DFT results

β-cristobalite SiO<sub>2</sub> [I-42d, No. 122]
functional: RPA@r2SCAN
formation energy: -3.04 eV per atom
experiment: SiO2 (alpha, P3121): formation enthalpy -910.94 kJ/mol (298 K)

MgCd2SeSTe [Cm, #8], biaxial ε_∥ = +1%, (001) plane
functional: RS-DDH
calculated smallest direct gap: 2.167 eV

Ti<sub>3</sub>Mo<sub>5</sub> [P-4m2, No. 115]
functional: DFT (PBEsol)
lowest optical phonon at the zone centre (negative if imaginary): 137.8 cm⁻¹
resistivity from phonons at 300 K (in the basal plane): 18.71 μΩ cm
resistivity from phonons at 300 K (along c): 19.33 μΩ cm
electron-phonon coupling constant λ: 0.680
electrons' mean free path at 300 K: 3.523 nm

Gd2Si2O7 [C2/m]
functional: r2SCAN meta-GGA
volume: 13.5 Å³ per atom
experiment: Gd2Si2O7 (P-1): volume 12.29 Å³/atom (diffraction)

GaAl<sub>3</sub>AsSb<sub>3</sub> [P3m1, No. 156], uniaxial strain ∥ [0001]: +2.4%, transverse dimensions constant
functional: revM06
calculated band gap: 1.59 eV

Y<sub>2</sub>ZnNi<sub>3</sub> [R-3m, No. 166]
functional: HSE06 hybrid DFT
lowest optical phonon at the zone centre (negative if imaginary): 38.55 cm⁻¹

In<sub>6</sub>NP<sub>4</sub>As [R3, No. 146], +2% biaxial strain parallel to (0001), zero out-of-plane strain
functional: mBEEF
calculated band gap: 0.00 eV

MoPd<sub>3</sub> [I4/mmm, No. 139]
functional: AM05
lowest optical phonon at the zone centre (negative if imaginary): 147.6 cm⁻¹